First-principles data

nevskite (BiSe) (P-3m1) / r2SCAN+rVV10 / mean linear thermal expansion at 300 K: 15.3 ppm/K / fully quasi harmonic thermal expansion at 300 K: 18.6 ppm/K / mean Gruneisen parameter at 300 K: 1.06 / thermal pressure at 300 K: 1.4 MPa/K / zero point swelling: 0.26 % of volume / volume at 300 K: 30.48 Å³/atom; vs observed: BiSe (Fm-3m): volume 26.87 Å³/atom (diffraction)